First-principles data

Q: What does HSE06 give for CaLa2SnO6 (R-3, rhombohedral)?
A: The ΔE_f is -2.9 eV atom⁻¹.

Task: estimate the r2SCANh result for Zn16ReP7N24 (P1, triclinic) (no spin).
Answer: ΔE_f -0.4 eV atom⁻¹

Experimentally, HfNi3 (P63/mmc) has a formation enthalpy of -200 kJ/mol, or -0.52 eV per atom.
Q: What does r2SCAN give for HfNi3 (I4/mmm, tetragonal)?
A: The ΔE_f is -0.4 eV atom⁻¹.

Task: estimate the r2SCAN result for La3Ti20N30 (P2/m, monoclinic).
Answer: ΔE_f -1.6 eV atom⁻¹

Q: What does r2SCAN give for ScAl3N4 (I-42m)?
A: The ΔE_f is -1.6 eV atom⁻¹.

Task: estimate the HSE06 result for LiYO2 (P63/mmc, hexagonal).
Answer: ΔE_f -2.9 eV atom⁻¹

Task: estimate the r2SCAN result for V9S16 (Pm, monoclinic).
Answer: ΔE_f -1.1 eV atom⁻¹

Task: estimate the r2SCAN+rVV10 result for In6AsP5 (C222).
Answer: ΔE_f -0.3 eV atom⁻¹